First-principles data

Formula & Space group & Case & Functional & Remark & Highest-frequency Γ mode without LO–TO splitting [cm-1] & experiment \\
\hline
orthorhombic Al$_3$Ga$_2$As$_3$Sb$_2$ & Imm2 & (001) in-plane biaxial strain of +3% & DFT-r2SCAN & without LO-TO splitting & 351 & - \\
monoclinic Mg$_3$RbKGeP$_4$ & P2 & -1.2% axial strain in the [001] direction & PET-MAD-S 1.6+D3(BJ) (machine-learned potential) & without LO-TO splitting & 388 & - \\
hexagonal HgS (mercury sulfide) & P6$_3$mc & - & PET-OMat-S (machine-learned potential) & without LO-TO splitting & 268 & HgS (P3121): highest zone-centre phonon = 342 cm⁻¹ (Raman and infrared spectroscopy) \\
ilmenite TiNiO$_3$ & - & +4.5% axial strain in the [1$\bar{1}$00] direction & DFT-r2SCAN & not the ground state; without LO-TO splitting & 684 & unstrained TiNiO3 (R-3): highest zone-centre phonon = 705 cm⁻¹ (powder, Raman spectroscopy) \\